Calculated properties

HSE06 run on baddeleyite (zirconium(IV) oxide), -1.2% uniaxial strain along [010] finished: calculated Eg (direct) = 5.323 eV; vs experiment: unstrained ZrO2 (monoclinic, P21/c): smallest direct gap = 5.3 eV (electron energy loss spectroscopy)